Simulation summary

Q: What does r2SCAN give for Zn19Ta14Te18S4 (P-4m2)?
A: The lowest plasma frequency of any direction is 0.02 eV, the highest plasma frequency of any direction is 2.08 eV, the plasma frequency along a is 2.08 eV, the plasma frequency along b is 2.08 eV, the plasma frequency along c is 0.02 eV and the root-mean-square Fermi velocity is 3.93 10⁵ m/s.

Task: estimate the r2SCAN result for GePaTc (#62).
Answer: shear modulus 54 GPa and Young's modulus 143 GPa

Q: What does r2SCAN give for ErH2LuO2 (#115) (remark: 4f moments left out)?
A: The net moment is 0.00 μB per atom.

Q: What does r2SCAN give for BaAg2 (P6/mmm) (spin-orbit: if heavy)?
A: The resistivity at 300 K of a square wire 8 nm wide in r2SCAN, with any correction for spin-orbit coupling is 28.8 μΩ cm.

Q: What does r2SCAN give for the (103) surface of SrNiCuP2 (I-4m2) (no spin)?
A: The surface energy is 0.69 J/m².

Q: What does Boltzmann equation in r2SCAN+rVV10 give for SnGeS2 (P21/m)?
A: The share of the lattice thermal conductivity that is tunnelling between modes at 300 K by the Boltzmann equation in r2SCAN is 6.47 %, the ratio of the best direction's lattice thermal conductivity to the worst's at 300 K by the Boltzmann equation in r2SCAN is 4.06, the lattice thermal conductivity in its worst direction at 300 K by the Boltzmann equation in r2SCAN is 1.14 W/(m K), the mean width of the phonons, as a share of their frequency, at 300 K by the Boltzmann equation in r2SCAN is 1.82 % and the mean lattice thermal conductivity at 300 K by the Boltzmann equation in r2SCAN is 2.37 W/(m K).

Q: What does r2SCAN give for Ca3InO4 (#221)?
A: The net moment is 0.00 μB per atom.

Task: estimate the r2SCAN result for VGe (Pnma).
Answer: energy of formation -0.19 eV per atom

Q: What does Boltzmann equation in PET-MAD, on a structure that the potential relaxed and DFT didn't give for GaNaSn3 (#62) (temperature: 300)?
A: The mean lattice thermal conductivity at 300 K by the Boltzmann equation in a learned potential is 1.49 W/(m K), the lattice thermal conductivity in its best direction at 300 K by the Boltzmann equation in a learned potential is 1.81 W/(m K), the lattice thermal conductivity in its worst direction at 300 K by the Boltzmann equation in a learned potential is 1.16 W/(m K), the ratio of the best direction's lattice thermal conductivity to the worst's at 300 K by the Boltzmann equation in a learned potential is 1.57, the mean lattice thermal conductivity with one isotope of each element at 300 K by the Boltzmann equation in a learned potential is 1.50 W/(m K) and the mean width of the phonons, as a share of their frequency, at 300 K by the Boltzmann equation in a learned potential is 3.75 %.

Task: estimate the r2SCAN with independent particles and HSE06's gap, where absorption reaches 1 per μm result for Cs2Sn5Si3B16N16F24 (P1) (gap: HSE06, wavelength: 589, thickness: 500) (remark: by direct transitions alone, 0.22 eV above the indirect gap).
Answer: photon energy at which absorption reaches 1 per μm 5.46 eV

Q: What does r2SCAN give for As4CaCuLuZn3 (#156)?
A: The bulk modulus is 75 GPa.

Task: estimate the HSE06+D3 result for chalcopyrite As2BeSn.
Answer: calculated least direct gap 1.42 eV, density 5.45 g/cm³ and energy above competing phases -72 meV/atom

Q: What does HSE06 with spin-orbit coupling where it matters, at 300 K give for CdO2Sr (#62)?
A: The density-of-states mass of the electrons in HSE06 is 0.31 mₑ.

Q: What does r2SCAN give for N4Zr3 (#63)?
A: The energy of formation is -1.78 eV per atom.

Task: estimate the PBEsol result for the (10-14) surface of ScHfC2 (R-3m).
Answer: work function 4.35 eV

Q: What does r2SCAN give for Sc3SiS2 (Immm)?
A: The density is 3.36 g/cm³, the energy above competing phases is 10 meV/atom, the cohesive energy is 5.48 eV/atom and the states at Fermi level is 0.29 per eV per atom.

Task: estimate the r2SCAN result for AuBa (#63).
Answer: density 8.23 g/cm³, energy above competing phases -28 meV/atom, cohesive energy 3.52 eV/atom and states at Fermi level 0.74 per eV per atom

Q: What does r2SCAN+rVV10 give for O8PbSn3 (02-21) (#148)?
A: The ionization potential is 7.80 eV.

Task: estimate the HSE06 result for Ca3Nb2O12Ta4 (#25).
Answer: calculated band gap 1.97 eV

Q: What does r2SCAN give for Mo3B2 (P4/mbm)?
A: The volume is 11.4 Å³ per atom.

Task: estimate the r2SCAN result for CdPrRbS3 (#186).
Answer: energy of formation -1.66 eV per atom

Q: What does r2SCAN+rVV10 give for Si13Se2 (P-4m2)?
A: The energy of formation is -0.06 eV per atom.

Task: estimate the r2SCAN result for ilmenite O3SnTi.
Answer: density 4.43 g/cm³, energy above competing phases 11 meV/atom and cohesive energy 5.84 eV/atom

Q: What does r2SCAN+U give for CrO4V (#74) (remark: without LO-TO splitting)?
A: The top optical phonon is 871 cm⁻¹.
Measurements on CrO4V (Cmcm) find a highest zone-centre phonon of 930 cm⁻¹ (powder, Raman spectroscopy).

Task: estimate the r2SCAN+U result for BiCuO2 (#11).
Answer: bulk modulus 47 GPa

Q: What does r2SCAN give for the (100) surface of WO3 (P2/c) (remark: perhaps lowered by a distortion)?
A: The surface energy is 0.66 J/m².

Q: What does r2SCAN give for HfBeSi (P63/mmc)?
A: The volume is 14.0 Å³ per atom.

Q: What does r2SCAN give for SiB6 (R-3m)?
A: The largest atomic moment is 0.09 μB, the magnetisation is 0.10 T and the size of the spin polarisation at Fermi level is 19 %.

Q: What does r2SCAN+D4 give for GeSe (P3m1)?
A: The shear modulus is 15 GPa and the Young's modulus is 36 GPa.

Task: estimate the an optimally tuned hybrid (PBE-based) result for HgTe2Zn (#33).
Answer: tuned share of exact exchange at short range 28.3 % and spread of the Wannier function that it's tuned on 4.32 Å²

Task: estimate the r2SCAN+rVV10, for the best-conducting or the mean polarisation result for I2LaSe4Sr2Y2 (#156).
Answer: energy of the lowest plasmon for the best-conducting or the mean polarisation 1.82 eV

Q: What does r2SCAN give for NbNiO6V (100) (#12)?
A: The ionization potential is 7.79 eV.